Formula  Symmetry  Theory  low-frequency dielectric constant  experimental value
Sr3In2P4  Pnnm  r2SCAN  15.8  -
Lu1 N6 Sc1 W2  R3, rhombohedral  r²SCAN+rVV10  61.6  -
α-stannous sulfide  -  r²SCAN+rVV10  27.6  static permittivity = 32 (orthorhombic, distorted NaCl)
Ca2 N3 Na1 Si1  C2/m, monoclinic  r2SCAN  15.8  -
calcium monoaluminate  P21, monoclinic  r2SCAN  8.7  -
scheelite-type caesium pertechnetate  -  r2SCAN  5.5  -
ScOBr  Pmmn  r²SCAN+rVV10  8.8  -
As2 Hg1 Na4  R-3m, rhombohedral  r²SCAN+rVV10  9.1  -
Ge1 O4 Ti1  P21212, orthorhombic  PBEsol  31.4  -
Be2 F3 O3 V1  C2, monoclinic  r2SCAN  5.2  -
Ge1 Hf3 O8  I-42m, tetragonal  r2SCAN  22.2  -
rhombohedral dibismuth triselenide  R-3m, rhombohedral  r²SCAN+rVV10  57.9  static permittivity = 113 (rhombohedral tetradymite, in the basal plane)
tungsten(V) oxytribromide  P21/c, monoclinic  r2SCAN  13.4  -
AcGaO3  Cm  PBEsol  15.0  -
Cl1 O6 Ta1 Te2  P-1, triclinic  r²SCAN+rVV10  51.9  -
antifluorite dicalcium silicide  -  HSE06  15.4  -
Hf1 Mg6 O8  Fm-3m, cubic  r2SCAN  11.6  -
Bi1 Na1 Te4 Zn2  P-3m1, trigonal  r²SCAN+rVV10  24.6  -
AgSCN  C2/m  r²SCAN+D4  7.0  -
high-pressure delta-divanadium pentoxide  -  r²SCAN+rVV10  83.5  V2O5 (Pmmn): static permittivity = 14
C1 N3 Sb1  R-3c, rhombohedral  HSE06  15.0  -
Al2 F12 Ga1 Na3  C2, monoclinic  r2SCAN  6.8  -
Ra2BaI3F3  Cmme  r2SCAN  9.2  -
titanium oxide sulfate  Cc, monoclinic  r²SCAN+rVV10  11.8  -
Ba2 Ge1 S4  Pnma, orthorhombic  r²SCAN+rVV10  15.4  -
elpasolite Rb2NaInF6  -  HSE06  8.7  -
Al1 Na3 P2  Ibam, orthorhombic  r2SCAN  14.8  -
F6 Lu1 Rb3  P21/c, monoclinic  r2SCAN  7.6  -
Al2 K1 Na1 Se4  P4/mcc, tetragonal  r²SCAN+rVV10  9.8  -
Au1 Li1 S1  Cmme, orthorhombic  r2SCAN  9.1  -
B1 baria  -  r2SCAN  59.3  static permittivity = 34 (at 248 and 333 K, 600 MHz)
Al2 C1 N1 O1 Sc1  R-3m, rhombohedral  r2SCAN  19.0  -